Simulation summary

crystal; space group; system; theory; remark; result; observed
anatase TiO2 supercell of 16 formula units with 1 Sc and 1 Sb substituting for Ti; -; most stable arrangement found, zero stress, space-group symmetry Pm, ideal anatase cell axes ordered a ≤ b, clamped single domain, 0 K; r2SCAN+rVV10 with PBEsol's Born charges and ε∞; this method missed its lab check; "permittivity between fields of ±1 MV/cm (along a) 61.2; polarization induced by 1 MV/cm (along a) 5.33 μC/cm²; energy density stored at 1 MV/cm (along a) 2.54 J/cm³"; -
Ta substituting for Hf in amorphous Hf41Si11N48; -; mean value over the sites sampled; PBEsol on r2SCAN geometries; "not checked against measurements; a learned potential made the glass"; substitution energy (against bulk Ta and bulk Hf) 1.34 eV; -
PdSi; Pnma; MnP-type structure, axes b < a < c; RPBE; -; "lattice constant a 5.668 Å; lattice constant b 3.467 Å; lattice constant c 6.236 Å"; a = 5.65, b = 3.4, c = 6.15 Å (powder, X-ray diffraction, on the paper's own axes)
W; Im-3m; adsorbed atomic N on the (110) surface, unreconstructed, with the step along [1-11], on the vicinal (5 4 -1) surface with terraces 11.6 Å wide, one N per 8.2 Å of step; r2SCAN+rVV10 on rescaled PBEsol geometries; this method missed its lab check; "binding energy to the step (from its best terrace site to its best step site, positive if it gathers at steps) -0.09 eV; change in the step energy per length (on moving the N from the terrace to the step) 11 meV/Å; log10 of the ratio of its best step site's occupancy to its best terrace site's (dilute Boltzmann estimate at 25 °C) -1.5; log10 of the ratio of its best step site's occupancy to its best terrace site's (dilute Boltzmann estimate at 200 °C) -1.0; log10 of the ratio of its best step site's occupancy to its best terrace site's (dilute Boltzmann estimate at 400 °C) -0.7"; -